DFT results

Calculations on Fe3Sn (No. 225) with WC yield a net magnetic moment μ of 1.51 μ_B/atom. Experiment gives Fe3Sn (P63/mmc) a net moment of 1.7 μB/atom (at 2 K, by SQUID magnetometry, on a single crystal).
With PBE+U, we obtain for MnBiS2Cl (C2/m) (+3% biaxial strain in the (001) plane) a net magnetic moment μ of 1.00 μ_B/atom.
Calculations on GdCo2Si2 (No. 139) (+2.4% axial strain in the [001] direction) with GGA-PBE yield a net magnetic moment μ of 1.42 μ_B/atom.
With GGA-PBE, we obtain for Rb2CrF6 (No. 225) ((001) biaxial strain, ε = +3%) a net magnetic moment μ of 0.22 μ_B/atom.
Calculations on Fe5Co4Pd (No. 123) (biaxially strained by +1% in the (001) plane, cell otherwise fixed) with DFT-LDA yield a net magnetic moment μ of 2.08 μ_B/atom.
Calculations on Ca2Mn2N (No. 123) (biaxially strained by +1% in the (001) plane, cell otherwise fixed) with GGA-PBE yield a net magnetic moment μ of 0.00 μ_B/atom.
With GGA-PBE, we obtain for half-Heusler MnPdSb (FM ordering) a net magnetic moment μ of 1.36 μ_B/atom. Measurements on MnPdSb (C1b, F-43m) find a saturation moment per atom of 1.32 μB.
Calculations on La2FeAlO6 (No. 225) (at 3 GPa) with GGA-PBE yield a net magnetic moment μ of 0.50 μ_B/atom.
With r²SCAN, we obtain for Rb3FeCo2F9 (No. 194) a net magnetic moment μ of 0.40 μ_B/atom.
With GGA-PBE, we obtain for Lu6Mn15Fe8 (Fm-3m) a net magnetic moment μ of 0.05 μ_B/atom.
Calculations on SrMn2Ta2O9 (No. 36) with r²SCAN yield a net magnetic moment μ of 0.57 μ_B/atom.
Calculations on VMo4Si3 (I4/mcm) with GGA-PBE yield a net magnetic moment μ of 0.00 μ_B/atom.